DFT results

crystal & symmetry & system & observed & theory & remark & result \\
\hline
W2MoVS8 & #25 & under biaxial strain of +0.75% in the (010) plane & - & DFT (LDA) & - & volume 16.8 Å^3/atom \\
KSb2 & #12 & - & - & HSE06@PBE & - & computed direct gap Eg,dir 1.196 eV \\
HfZrO4 & #7 & - & - & MACE-MPA-0 (machine-learned potential) & - & volume 11.5 Å^3/atom \\
ZrBr4 & #13 & under biaxial strain of +1.5% in the (001) plane & - & optB86b-vdW & doubtful & hole effective mass mh* harmonically averaged over directions 1.216 m_e \\
marcasite-type OsP2 & - & uniaxial [010] strain of +1.6% & - & DFT-PBE & without LO-TO splitting & highest-frequency Γ mode without LO–TO splitting 511 cm^-1 \\
monoclinic NaOH & P21/m & - & NaOH (Cmcm): density = 2.03 g/cm³ & DFT-PBE & - & a 3.436 Å; unit-cell edge length b 3.421 Å; c lattice constant 5.977 Å; mass per unit volume 1.972 g cm⁻³; average distance from each atom to its closest neighbor 1.426 Å; angle between the a and c axes of the conventional cell 106.5 degrees \\
zinc-blende HgSe & F-43m & - & shear modulus = 14.8 GPa (isotropic average of measured elastic constants), C11 = 59.5 GPa (300 K, 10 MHz ultrasonic pulse-echo), C12 = 46.4 GPa (ultrasonic), C44 = 22.7 GPa (ultrasonic wave velocities), Poisson's ratio = 0.361 (isotropic average of measured elastic constants) & Stillinger-Weber (force field) & - & G_VRH 18.81 GPa; isotropic Young's modulus in the Voigt–Reuss–Hill (VRH) scheme 50.32 GPa; c11 70.47 GPa; c12 42.16 GPa; c44 22.76 GPa; ν_VRH 0.338 \\
MnCdB4H16 & #35 & - & - & PET-OMat-S (machine-learned potential) & without LO-TO splitting & highest-frequency Γ mode without LO–TO splitting 2525 cm^-1 \\
MgZnSe2 & #26 & - & - & DFT-r2SCAN & - & ΔEf -1.15 eV per atom \\
ScInAlN3 & #44 & - & - & DFT (LDA) & doubtful: it includes the strain energy of another functional's geometry & ΔEf -1.39 eV per atom \\
BiSb3Te6 & #160 & -4.5% (0001) biaxial strain, out-of-plane dimension fixed & - & PBE+D3(BJ) & - & average distance from each atom to its closest neighbor 2.992 Å; shortest center-to-vertex distance in the Bi coordination polyhedron 3.015 Å; maximum distance from Bi to its first-shell neighbors 3.163 Å \\
Lu4GaNbO10 & Cc & - & - & DFT-r2SCAN & doubtful: it includes the strain energy of another functional's geometry & ΔEf -3.30 eV per atom \\
Sr2ZrTiO6 & P4/mcc & +1% biaxial strain in the (001) plane & - & DFT-PBEsol & - & a 5.662 Å; c lattice constant 8.097 Å; mass per unit volume 5.251 g cm⁻³; average distance from each atom to its closest neighbor 2.114 Å; shortest center-to-vertex distance in the Sr coordination polyhedron 2.617 Å; maximum distance from Sr to its first-shell neighbors 3.099 Å \\
B2 FeAl & - & +1.6% (001) biaxial strain, out-of-plane dimension fixed & unstrained FeAl (Pm-3m): band gap = 0 eV (metallic, no gap) & DFT (LDA) & - & computed energy band gap 0.00 eV \\
Fe5B2Si & #140 & under biaxial strain of -0.8% in the (001) plane & Fe5B2Si (I4/mcm): net moment = 1.13 μB/atom (at 5 K, from the magnetisation in 5 T, on a polycrystal) & DFT-PBE & - & magnetic moment per atom 1.07 Bohr magnetons per atom \\
AuScO2 & #194 & - & - & DFT-PBEsol & doubtful & average distance from each atom to its closest neighbor 2.053 Å; shortest center-to-vertex distance in the O coordination polyhedron 2.036 Å \\